DFT results

tetragonal RbScSiO4 (I-4)
functional: DFT-r2SCAN
volume: 18.9 Å³ per atom

tetragonal LaAlCO (P4/nmm)
functional: r²SCAN+D4
volume: 15.0 Å³ per atom

FeVO4 (F-43m)
functional: r²SCAN+U
volume: 23.1 Å³ per atom
lab value: FeVO4 (Cmcm): volume = 11.86 Å³/atom (diffraction)

Tc2Pt (P-62m)
functional: DFT-PBE
volume: 14.6 Å³ per atom

orthorhombic DyPt2Si (Pnma)
functional: DFT-PBE
volume: 17.7 Å³ per atom

cubic Lu2CdO4 (Fd-3m)
functional: DFT-HSE06
volume: 14.7 Å³ per atom

rhombohedral CsLuO2 (R-3m)
functional: DFT-r2SCAN
volume: 17.7 Å³ per atom

hexagonal CaNi2Cd2Zn (P6/mmm)
functional: DFT-r2SCAN
volume: 17.7 Å³ per atom

rhombohedral iron(III) oxide-hydroxide (R3m)
functional: r²SCAN+U+rVV10
volume: 9.3 Å³ per atom
lab value: FeO(OH) (Cmc21): volume = 9.32 Å³/atom (diffraction)

tetragonal HgSnPo (P4/nmm)
functional: r²SCAN+rVV10
volume: 31.2 Å³ per atom

trigonal Al4Mo3O3N6 (P321)
functional: DFT-r2SCAN
volume: 9.4 Å³ per atom

trigonal ZnBe2N2 (P-3m1)
functional: DFT-r2SCAN
volume: 8.3 Å³ per atom